Computed values

Q: What does DFT-LDA give for ZnO, layered hexagonal, buckling suppressed by constraint, Ge dopant on 4.17% and compensating V$_{cation}$ on 4.17% of cation sites (no applied stress, one SQS realization with cell contents Zn$_{44}$Ge$_2$O$_{48}$) (remark: not checked against measurements)?
A: The a is 3.368 Å and the cell parameter c is 4.410 Å.

Task: estimate the DFT (PBEsol) result for layered hexagonal (held flat) GaN with Zn on 8.33% of the cation sites and Hf on 8.33% of the cation sites (clamped to the wurtzite phase's (0001) plane at +2% biaxial strain, one quasi-random Ga40Zn4Hf4N48 cell) (remark: not checked against measurements).
Answer: a 3.288 Å and cell parameter c 4.853 Å

Q: What does DFT (PBEsol) give for Al3Sc [Pm-3m] (L12 structure, under a constant hydrostatic pressure of 8 GPa)?
A: The lattice constant a is 3.973 Å.
Measurements on Al3Sc (L12 ordered cubic, Pm-3m) at ambient pressure find a = 4.103 Å (300 K).

Task: estimate the DFT (PBEsol) result for wurtzite GaN with Mg on 16.7% of the cation sites and Hf on 16.7% of the cation sites ((0001) film at 0% biaxial strain, one quasi-random Ga32Mg8Hf8N48 cell) (remark: not checked against measurements).
Answer: a 3.282 Å and cell parameter c 5.218 Å

Q: What does r²SCAN+rVV10 give for Sr+Zr co-substituted rocksalt AlN (cation-site fractions: 4.17% Sr, 4.17% Zr) (no applied stress, one SQS realization with cell contents Al$_{44}$Sr$_2$Zr$_2$N$_{48}$) (remark: not checked against measurements)?
A: The a is 4.132 Å.

Task: estimate the RPBE result for SiC [F-43m] (under a constant hydrostatic tension of 2 GPa).
Answer: lattice constant a 4.413 Å
Experiment gives SiC (3C, F-43m) at ambient pressure a = 4.36 Å (300 K).

Q: What does DFT (PBEsol) give for LiRh3 [Imm2]?
A: The lattice constant a is 2.6396 Å, the lattice parameter b is 8.5382 Å and the cell parameter along the c axis is 4.6247 Å.

Task: estimate the DFT (PBEsol) result for Zn+Ge co-substituted rocksalt GaN (cation-site fractions: 8.33% Zn, 8.33% Ge) (no applied stress, one SQS realization with cell contents Ga$_{40}$Zn$_4$Ge$_4$N$_{48}$) (remark: not checked against measurements).
Answer: a 4.226 Å

Q: What does DFT (PBEsol) give for anatase TiO$_2$ co-doped with 1 Dy on Ti and 1 F on O sites per 16 formula units (zero-stress geometry in Pm, lowest-energy atomic arrangement found, directions of the perfect anatase cell, taking a ≤ b) (remark: not checked against measurements; functionals give different space groups)?
A: The lattice constant a is 3.774 Å, the lattice parameter b is 3.798 Å, the unit-cell edge length c is 9.784 Å, the V/Z is 35.06 Å³ and the greatest deviation of any interaxial angle from 90° is 0.1 deg.

Q: What does DFT-LDA give for rutile-phase TiO$_2$ in which, per 12 formula units, P occupies 4 of the Ti sites and 1 Ti site is left empty (lowest-energy configuration found, relaxed to zero stress, space group C2, parent rutile axes with a ≤ b) (remark: not checked against measurements; the rutile cell is partly reconstructed)?
A: The lattice constant a is 4.507 Å, the lattice parameter b is 4.521 Å, the unit-cell edge length c is 3.342 Å, the V/Z is 33.03 Å³ and the greatest deviation of any interaxial angle from 90° is 14.1 deg.

Q: What does DFT (PBEsol) give for CuBe [Pm-3m]?
A: The lattice constant a is 2.665 Å.
In experiments on it, a = 2.7 Å (γ, CsCl type, equilibrium precipitate in Cu-Be alloy).

Q: What does r²SCAN+rVV10 give for sphalerite-type Zn$_{0.67}$Mg$_{0.33}$O with In occupying 12.5% of the cation sublattice and compensating vacancies occupying 6.25% of it (no applied stress, one SQS realization with cell contents Zn$_{23}$Mg$_{16}$In$_6$O$_{48}$) (remark: not checked against measurements)?
A: The a is 4.567 Å.

Q: What does r²SCAN+rVV10 give for a coherent, periodic multilayer of rock-salt-type MgO and ZnO with layers parallel to (110) (period of 1 + 1 cation planes, relaxed to zero stress, P4/mmm symmetry, axes a$_{pc}$ ≤ b$_{pc}$) (remark: not checked against measurements)?
A: The lattice constant a is 4.229 Å, the lattice parameter b is 4.229 Å, the unit-cell edge length c is 4.223 Å and the V/Z is 18.88 Å³.

Q: What does DFT (PBEsol) give for perovskite SrTiO3 with 4 Ba for Sr in 8 formula units (one quasi-random cell, (110) film at -2% biaxial strain, space group Ama2, pseudocubic axes a ≤ b) (remark: not checked against measurements; for one orientation of the dopants)?
A: The lattice constant a is 3.931 Å, the lattice parameter b is 3.931 Å, the unit-cell edge length c is 3.862 Å, the V/Z is 59.63 Å³, the mean octahedron–anion–octahedron bond angle is 174.1 deg and the greatest deviation of any interaxial angle from 90° is 2.0 deg.

Q: What does DFT (PBEsol) give for rock salt Al0.75Sc0.25N with Ti on 8.33% of the cation sites and C on 8.33% of the anion sites (stress-free, one quasi-random Al32Sc12Ti4C4N44 cell) (remark: not checked against measurements)?
A: The a is 4.200 Å.

Q: What does DFT-LDA give for polar orthorhombic Hf$_{0.5}$Zr$_{0.5}$O$_2$ (space group Pca2_1) with 6.25% of the cations replaced by La and 3.12% of the anions replaced by Cl (no applied stress, one SQS realization with cell contents Hf$_{15}$Zr$_{15}$La$_2$O$_{62}$Cl$_2$) (remark: not checked against measurements)?
A: The a is 5.259 Å, the lattice constant b is 5.058 Å and the cell parameter c is 5.070 Å.